{"compound": "ZnGaAlGeN4(110)", "space_group": "Pc, monoclinic", "method": "r²SCAN", "surface energy [J/m²]": 1.86}
{"compound": "In5S5Br", "space_group": "Pmn21", "method": "r²SCAN+rVV10", "volume [Å³ per atom]": 24.2, "experimental value": "volume = 23.90 Å³/atom (diffraction)"}
{"compound": "RbGaS2", "space_group": "C2/c", "method": "r²SCAN", "volume [Å³ per atom]": 26.5, "experimental value": "volume = 26.01 Å³/atom (293 K, diffraction)"}
{"compound": "RbTlZn3O4", "space_group": "C2, monoclinic", "method": "r²SCAN", "formation energy [eV per atom]": -1.39}